cubic SrRuO3 (Pm-3m)
functional: HSE06+D3(BJ)-ATM
remark: doubtful
maximum atom-resolved spin moment: 1.123 μB
experimental value: SrRuO3 (Pnma): ordered moment = 1.4 μB (for Ru, neutron powder diffraction)

Fe2Co4PbSi (R-3m), +0.5% biaxial strain in the (0001) plane
functional: DFT (PBEsol)
electronic density of states near the Fermi level (within about 0.2 eV): 0.659 states/eV per atom
spin polarization near EF: -28.50 %
maximum atom-resolved spin moment: 2.743 μB

ordered Ba0.5Sr0.5TiO3 (P4/mmm), uniaxial [001] strain of -1%
functional: rigid-ion Morse (force field)
E(ε) − E(0): 0.610 meV/atom
axial stress under uniaxial loading (tensile positive): -1.561 GPa

Rb2KAsF6 (Fm-3m)
functional: optB88-vdW
remark: doubtful
CBM effective mass: 1.27 m₀

SnSi11 (Cm), -1.5% (001) biaxial strain
functional: DFT (PBEsol)
volume: 20.7 Å3/atom

WSnS4 (Pmma), +1% strain along the [010] axis, no transverse cell relaxation
functional: PBE+D3(BJ)
E(ε) − E(0): 0.958 meV/atom
axial stress under uniaxial loading (tensile positive): 1.401 GPa

InCu2AuSn2 (I4mm)
functional: PET-OMat-S (machine-learned potential)
lowest optical phonon frequency at Γ (imaginary shown as negative): -27.38 cm-1

LiLa4AuO8 (Cmmm), uniaxial [001] strain of +3%
functional: HSE06@PBE
calculated minimum direct energy gap: 3.382 eV

CsAu3Se2 (P-3m1)
functional: DFT (PBE)
remark: without LO-TO splitting
ω_max(Γ): 232 cm-1

CdZn3O4 (R3m)
functional: DFT (PBEsol)
formation enthalpy: -1.40 eV/atom

CaPd2P2 (I4/mmm)
functional: MACE-MPA-0 (machine-learned potential)
formation enthalpy: -0.85 eV/atom

Sn4Ge3C (Pm)
functional: DFT (PBEsol)
formation enthalpy: 0.40 eV/atom